Calculated properties

According to GGA-PBEsol, orthorhombic BaSmRu in #57 has a volume of 28.1 Å³/atom.
According to GGA-PBE, NdMg3 in Fm-3m has a volume of 25.5 Å³/atom. In experiments on NdMg3 (Fm-3m), the volume is 25.23 Å³/atom (diffraction).
At the r²SCANh level, tetragonal Tl₂CoPdF₆ in #123 shows a volume of 15.0 Å³/atom.
At the r²SCAN level, orthorhombic CrVO₄ in #30 shows a volume of 9.7 Å³/atom. Experimentally, CrVO4 (Cmcm) has a volume of 11.38 Å³/atom (diffraction).
At the r²SCAN level, tetragonal Ni₂Pd₄CuZn in #123 shows a volume of 13.3 Å³/atom.
According to r²SCAN, tetragonal YZrFe₄Si₄ in #123 has a volume of 14.9 Å³/atom.
According to r²SCAN+U, orthorhombic BaNiF₄ in #36 has a volume of 14.5 Å³/atom. Experiment gives it a volume of 14.59 Å³/atom (296 K, diffraction).
According to r²SCAN, LiTbNiSb2 in P4/nmm has a volume of 21.2 Å³/atom.
At the GGA-PBE level, LuNi4P2 in P42/mnm shows a volume of 12.7 Å³/atom.
At the r²SCAN level, orthorhombic Hg₅Sb₂Te₃ in #51 (treated as non-magnetic) shows a volume of 35.1 Å³/atom.
At the r²SCAN level, tetragonal LaAcAl₂O₆ in #139 shows a volume of 11.2 Å³/atom.
At the HSE level, Na2CdSe2 in Iba2 shows a volume of 27.3 Å³/atom.
According to r²SCAN, triclinic Ag₅Ge₂Cl₉ in #2 has a volume of 24.0 Å³/atom.
According to rev-vdW-DF2, tetragonal TlInSe₂ has a volume of 28.2 Å³/atom. In experiments on it, the volume is 27.90 Å³/atom (diffraction).
According to r²SCAN, cubic KNpO₃ in #221 has a volume of 15.7 Å³/atom.
At the r²SCAN level, chalcopyrite LiInSe₂ shows a volume of 26.3 Å³/atom.
At the GGA-PBE level, orthorhombic Bi2Se3 in Pnma shows a volume of 30.5 Å³/atom. In the lab, Bi2Se3 (Pnma) shows a volume of 28.11 Å³/atom (diffraction).
At the r²SCAN level, Ba3Co2Si2F4 in I4/mmm (no spin) shows a volume of 19.3 Å³/atom.
According to r²SCAN+U, trigonal Mn₃Nb₆O₁₁ in #164 has a volume of 12.3 Å³/atom.
According to GGA-PBE, orthorhombic Cs₂BeSiS₄ in #44 has a volume of 30.0 Å³/atom.
According to GGA-PBEsol, Ti2MoZn in Fm-3m has a volume of 15.1 Å³/atom.
According to r²SCAN+U, hexagonal KLa₂FeO₄ in #187 has a volume of 18.6 Å³/atom.
According to r²SCAN+rVV10, monoclinic Li₄Sr₃Ge₂N₆ in #12 has a volume of 13.0 Å³/atom. When it is measured, the volume is 12.94 Å³/atom (diffraction).
At the r²SCAN+U level, perovskite SrCrO₃ shows a volume of 11.1 Å³/atom.